Computed values

At the PBE+D3 level, a freestanding sheet of BiSb3Se6 (remark: doubtful) shows an ionization potential (IP) of 5.19 eV.

According to PBE+D3(BJ), TaO2 (R-3m) has a cell volume per atom of 12.4 Å3/atom. In the lab, TaO2 (I41/a) shows a volume of 11.31 Å³/atom (diffraction).

At the PET-MAD-S 1.6 (machine-learned potential) level, TiZrSr2O6 (I4/m) (+0.5% uniaxial deformation along [001]) shows an energy difference ΔE with respect to the unstrained lattice of 0.245 meV/atom and a uniaxial stress σ (positive in tension) of 1.264 GPa.

At the DFT (PBE) level, CuCoSi4 (R-3m) shows an electronic density of states near the Fermi level (within about 0.2 eV) of 0.288 states/eV per atom.

At the DFT (PBEsol) level, NaAg2SbTe4 (I-42m) shows a formation energy per atom of -0.12 eV atom⁻¹.

At the MACE-MPA-0 (machine-learned potential) level, V3Sb2 (R-3m) (-2% (0001) biaxial strain) shows a cell volume per atom of 17.5 Å3/atom.

According to PBE+D4, AlNaTe2 (I4/mcm) (+1.5% uniaxial deformation along [100]) has a cell volume per atom of 27.9 Å3/atom.

At the SevenNet-0+D3(BJ) (machine-learned potential) level, gamma-GaSe (R3m) (+0.8% (0001) biaxial strain) shows an energy difference ΔE with respect to the unstrained lattice of 1.008 meV/atom and an average in-plane normal stress (+ tensile, − compressive) of 0.797 GPa.

According to DFT (PBEsol), a freestanding sheet of SnSb2Te4 (under an in-plane biaxial strain of -1%) has a mean NN distance of 3.023 Å, a geometric thickness (center to center of the outermost atoms) of 11.11 Å, a distance from antimony to the closest atom in its first coordination shell of 2.965 Å and a maximum first-shell bond length around antimony of 3.144 Å.

At the DFT (PBE) level, Al4P2AsSb (Cm) shows a formation energy per atom of -0.44 eV atom⁻¹.

According to DFT (PBE), zinc-blende BeS (F-43m) (-2% uniaxial strain along [001]) has a cell volume per atom of 14.4 Å3/atom.

At the SevenNet-0 (machine-learned potential) level, KNaP2O6 (R3) shows a cell volume per atom of 10.5 Å3/atom.

At the PBE+D3(BJ) level, NbSeTe (P-3m1) (remark: without LO-TO splitting) shows a maximum zone-center phonon frequency (no LO-TO splitting) of 267 cm⁻¹.

According to DFT (PBEsol), TaNb3P4 (C2) (-3% biaxial strain in the (001) plane) has a lowest zone-center optical phonon frequency (negative if imaginary) of 144.4 cm⁻¹.

According to DFT (r2SCAN), antiperovskite ZnFe3N (remark: doubtful: it includes the strain energy of another functional's geometry) has a formation energy per atom of -0.07 eV atom⁻¹.

According to DFT (PBEsol), Ru2CuP2I2 (F-43m) has an electronic density of states near the Fermi level (within about 0.4 eV) of 0.441 states/eV per atom.

At the DFT (PBEsol) level, cubic NbKO3 (+2.25% [001]/[110] shear strain) shows a calculated energy band gap of 1.49 eV.

At the PET-OMat-S (machine-learned potential) level, C15 Laves phase V2Ta (+0.8% uniaxial deformation along [111]) shows a cell volume per atom of 15.2 Å3/atom. When unstrained V2Ta (Fd-3m) is measured, the volume is 15.29 Å³/atom (diffraction).

According to LDA+U, LN-type SnZnO3 (remark: doubtful: it includes the strain energy of another functional's geometry) has a relative energy vs. the Cm polymorph of -172.9 meV/atom.

According to DFT (PBE), ZrSnSe4 (P-4m2) (at 4 GPa) has a cell volume per atom of 24.2 Å3/atom.

At the DFT (PBE) level, MnCrP2 (P-3m1) shows a cell volume per atom of 12.4 Å3/atom.

According to DFT (PBE), SnZnO2 (C2/m) has an electronic density of states near the Fermi level (within about 0.2 eV) of 0.124 states/eV per atom.

At the DFT (PBEsol) level, cubic Ag2O (-1.5% biaxial strain parallel to (001), zero out-of-plane strain) shows a lowest zone-center optical phonon frequency (negative if imaginary) of 42.64 cm⁻¹.

At the DFT (PBE) level, filled skutterudite Ru4LaAs12 (remark: doubtful) shows an electronic density of states near the Fermi level (within about 0.4 eV) of 0.271 states/eV per atom.

According to DFT (PBEsol), cinnabar HgTe has an elastic stiffness c13 of 26.52 GPa, an elastic stiffness c33 of 57.16 GPa, an elastic stiffness c44 of 18.73 GPa, a Poisson's ratio (Hill) of 0.296, a longitudinal sound velocity vl (polycrystalline) of 2.405 km s⁻¹ and a transverse sound velocity vt of the polycrystalline aggregate of 1.294 km s⁻¹. As measured, HgTe (F-43m) has a Poisson's ratio of 0.35 (290 K, Hill average from single-crystal stiffnesses) and a longitudinal speed of sound of 2.76 km/s (298 K).

At the DFT (PBEsol) level, zinc blende SnGe (remark: without LO-TO splitting) shows a maximum zone-center phonon frequency (no LO-TO splitting) of 227 cm⁻¹.

According to DFT (PBEsol), Al2InScO6 (R3) (remark: without LO-TO splitting) has a maximum zone-center phonon frequency (no LO-TO splitting) of 678 cm⁻¹.

At the WC level, Mo5W2 (C2/m) (-1.5% uniaxial deformation along [001]) shows an electronic density of states near the Fermi level (within about 0.2 eV) of 0.566 states/eV per atom, an energy difference ΔE with respect to the unstrained lattice of 3.730 meV/atom and a uniaxial stress σ (positive in tension) of -5.247 GPa.

At the PET-OMAD-S (machine-learned potential) level, Cd2SSe (P3m1) (-0.75% uniaxial deformation along [0001]) shows a cell volume per atom of 26.3 Å3/atom.

At the DFT (PBEsol) level, Ni2CoMn (Pmmm) (-2.4% uniaxial deformation along [100]) shows a cell volume per atom of 10.5 Å3/atom.

At the DFT-LDA level, InAgCl4 (C2/m) (+0.75% (100) biaxial strain) shows a cell volume per atom of 23.4 Å3/atom.

At the DFT (PBE) level, ZnLa2O4 (I4/mmm) shows a hole eff. mass (directional harmonic avg.) of 0.678 m0.